DFT results

Measurements on MgGeN2 (Pna21) find a band gap of 4.28 eV (film, optical transmittance).
Task: estimate the LDA result for orthorhombic magnesium germanium nitride (Pna2₁).
Answer: theoretical band gap Eg 2.99 eV

Experimentally, unstrained SiC (2H, P63mc) has a band gap of 3.3 eV.
Q: What does GGA-PBEsol give for 2H-silicon carbide (P6₃mc) (uniaxial [112̄0] strain of -2.25%, laterally clamped)?
A: The theoretical band gap Eg is 1.87 eV.

Task: estimate the GGA-PBEsol result for tetragonal Ti₂AuCuSi₄ (P4̄m2) (pressurized to 15 GPa).
Answer: theoretical band gap Eg 0.00 eV

Task: estimate the GGA-PBEsol result for Ge2BiSbTe5 (P1) (P1 order with 56% unlike pairs).
Answer: theoretical band gap Eg 0.15 eV

Task: estimate the GW (G0W0@PBE) result for hexagonal LiNbO₂ (lithium niobite) (P6₃/mmc) ((112̄0) in-plane biaxial strain of +0.5%).
Answer: theoretical band gap Eg 2.39 eV

In experiments on In0.5Ga1.5O3 (alloy, monoclinic beta-Ga2O3 type (dominant), C2/m), the band gap is 4.55 eV (film).
Q: What does GGA-PBE give for InGa3O6 (Cm) (-3% biaxial strain in the (010) plane)?
A: The theoretical band gap Eg is 1.83 eV.

Q: What does HSE06@PBE give for Sn3Ge3N8 (R3)?
A: The theoretical band gap Eg is 1.45 eV.

Task: estimate the HSE06@PBE result for trigonal W₂Mo₂S₇Se (P3m1) ((0001) in-plane biaxial strain of -0.5%).
Answer: theoretical band gap Eg 1.19 eV

Task: estimate the HSE result for orthorhombic ordered Ge₀.₈₇₅Si₀.₁₂₅ (Pmm2) ((100) in-plane biaxial strain of -3%) (remark: doubtful: the step to a band edge, which was taken from another method's bands, may not hold here).
Answer: theoretical band gap Eg 0.46 eV

Task: estimate the HSE result for hexagonal Mg₂PCl (P6̄m2).
Answer: theoretical band gap Eg 2.04 eV

Experimentally, NaI (Fm-3m) has a band gap of 5.9 eV (300 K, Tl-activated scintillator).
Task: estimate the GLLB-SC result for cubic NaI (sodium iodide) (Fm3̄m).
Answer: theoretical band gap Eg 6.75 eV

Task: estimate the LDA result for monoclinic Al₄Te₂SeS (Pm).
Answer: theoretical band gap Eg 0.89 eV

Task: estimate the LDA result for rhombohedral CoNi₃Si₈ (R3̄m) (under uniaxial strain of +2% in the [100] direction).
Answer: theoretical band gap Eg 0.00 eV

Q: What does HSE give for tetragonal ordered Ca₀.₅Sr₀.₅O₂ (I422)?
A: The theoretical band gap Eg is 4.62 eV.

Q: What does PW91 give for orthorhombic W₂TiVO₈ (Pmmm) (remark: doubtful)?
A: The theoretical band gap Eg is 0.00 eV.

Task: estimate the GGA-PBEsol result for hexagonal Pd₄ZnPb (P6̄m2).
Answer: theoretical band gap Eg 0.00 eV

In the lab, Ba2BiTaO6 (R-3) shows a band gap of 3.2 eV (film, 40 nm, optical absorption).
Task: estimate the HSE06@PBE result for rhombohedral Ba₂BiTaO₆ (R3̄).
Answer: theoretical band gap Eg 3.79 eV

Q: What does HSE06@PBE give for trigonal ordered AlP₀.₅Sb₀.₅ (P3m1) (under uniaxial strain of -1% in the [112̄0] direction)?
A: The theoretical band gap Eg is 0.89 eV.

Experiment gives LiBr (NaCl structure, Fm-3m) a band gap of 7.6 eV.
Task: estimate the GW (G0W0@PBE) result for wurtzite lithium bromide.
Answer: theoretical band gap Eg 7.35 eV

Task: estimate the PBE0 result for rhombohedral ScGa₃O₆ (R3).
Answer: theoretical band gap Eg 5.76 eV

Q: What does revTPSS give for Pb3Si4Ge7 (Cm)?
A: The theoretical band gap Eg is 0.00 eV.

Task: estimate the PBE0@PBE result for tetragonal NaBiSn₂O₆ (P4mm) (pressurized to 4.5 GPa).
Answer: theoretical band gap Eg 4.17 eV

Task: estimate the GGA-PBEsol result for tetragonal Sr₂HfSnO₆ (P4/mmm) (pressurized to 2 GPa).
Answer: theoretical band gap Eg 2.89 eV

Task: estimate the PBEsol+SOC result for monoclinic Hf₄AuCu (C2/m) ((001) in-plane biaxial strain of -1%).
Answer: theoretical band gap Eg 0.00 eV